DFT results

LAK gives RbKNaCuF$_{6}$ (space group No. 216) a largest atomic spin magnetic moment of 1.194 Bohr magnetons.
r2SCAN meta-GGA gives NaNdSe$_{2}$ (space group No. 166) a largest atomic spin magnetic moment of 3.069 Bohr magnetons.
rev-vdW-DF2 gives TiVPtS$_{6}$ (space group No. 8) (on the lattice of TiVPtSe6) a largest atomic spin magnetic moment of 0.990 Bohr magnetons.
HSE06 hybrid DFT gives GdCdAsO (space group P4/nmm) (-1.6% biaxial strain in the (001) plane) a largest atomic spin magnetic moment of 6.850 Bohr magnetons.
r2SCAN meta-GGA predicts that cubic perovskite rubidium nickel fluoride has a largest atomic spin magnetic moment of 1.714 Bohr magnetons.
BLYP gives TaMnIr$_{2}$ (space group No. 123) (spins parallel) a largest atomic spin magnetic moment of 2.657 Bohr magnetons.
MS0 predicts that Mg$_{2}$MnIBr$_{5}$ (space group No. 8) (spins alternating (110) planes) has a largest atomic spin magnetic moment of 4.528 Bohr magnetons.
r2SCAN meta-GGA predicts that NiPt$_{4}$Ag$_{3}$ (space group No. 156) (remark: doubtful) has a largest atomic spin magnetic moment of 1.014 Bohr magnetons.
DFT (PBEsol) predicts that Ca$_{3}$FeNb$_{2}$O$_{9}$ (space group No. 164) (at 12 GPa) (remark: doubtful: the cells may be in different spin or electronic states, so their differences needn't come from the stated change) has a largest atomic spin magnetic moment of 0.000 Bohr magnetons.
HSE06+D3(BJ) gives VMo$_{3}$S$_{7}$Se (space group No. 156) a largest atomic spin magnetic moment of 1.029 Bohr magnetons.
HSE06 hybrid DFT gives RuGaO$_{4}$ (space group No. 14) a largest atomic spin magnetic moment of 0.716 Bohr magnetons.
HSE06 hybrid DFT predicts that K$_{2}$MnGeF$_{6}$ (space group No. 148) (spins up-up-down) has a largest atomic spin magnetic moment of 4.624 Bohr magnetons.
r2SCAN meta-GGA gives CrIn (space group No. 227) (remark: doubtful) a largest atomic spin magnetic moment of 3.982 Bohr magnetons.
DFT-LDA gives nickel oxide (space group No. 139) (spins 120° spiral) a largest atomic spin magnetic moment of 1.142 Bohr magnetons. As measured, NiO (Fm-3m) has an ordered moment of 1.94 μB (for Ni, at 2 K, by neutron diffraction, on a powder).
mBEEF gives NiWO4 (space group P2/c) (+4.5% uniaxial strain along [010]) a largest atomic spin magnetic moment of 1.688 Bohr magnetons. In experiments on unstrained NiWO4 (P2/c), the ordered moment is 2.25 μB (single crystal, for Ni, single-crystal neutron diffraction).
HSE06+D3(BJ) gives VPt$_{3}$Se$_{6}$Te$_{2}$ (space group No. 156) (-1% uniaxial strain along [11-20]) a largest atomic spin magnetic moment of 1.942 Bohr magnetons.
TASK predicts that Sr2MnWO6 (space group P21/c) (remark: not the ground state) has a largest atomic spin magnetic moment of 4.508 Bohr magnetons. Experimentally, it has an ordered moment of 4.54 μB (for Mn, 2.4 K, neutron powder diffraction).
LDA+U predicts that CoGa$_{2}$SSe$_{3}$ (space group No. 1) (remark: not the ground state) has a largest atomic spin magnetic moment of 2.559 Bohr magnetons.
HSE12 predicts that Ba$_{2}$HfFeO$_{6}$ (space group No. 225) has a largest atomic spin magnetic moment of 1.980 Bohr magnetons.
r2SCAN meta-GGA gives Ag$_{5}$Co$_{2}$S$_{4}$Br (space group No. 44) a largest atomic spin magnetic moment of 2.011 Bohr magnetons.
GAM predicts that MnAlSn (space group No. 129) (spins up-down-up-down) has a largest atomic spin magnetic moment of 3.367 Bohr magnetons.
DFT (PBEsol) gives Cr$_{5}$Ir (space group No. 123) (at 8 GPa) (remark: doubtful) a largest atomic spin magnetic moment of 0.168 Bohr magnetons.
HSE06 hybrid DFT predicts that FeGe$_{2}$F$_{6}$ (space group No. 2) (-3% biaxial strain in the (001) plane, other dimensions held) has a largest atomic spin magnetic moment of 3.736 Bohr magnetons.
DFT (PBEsol) gives Ca2IrPtO6 (space group P-3m1) (on the lattice of Ba2IrPtO6) a largest atomic spin magnetic moment of 0.139 Bohr magnetons.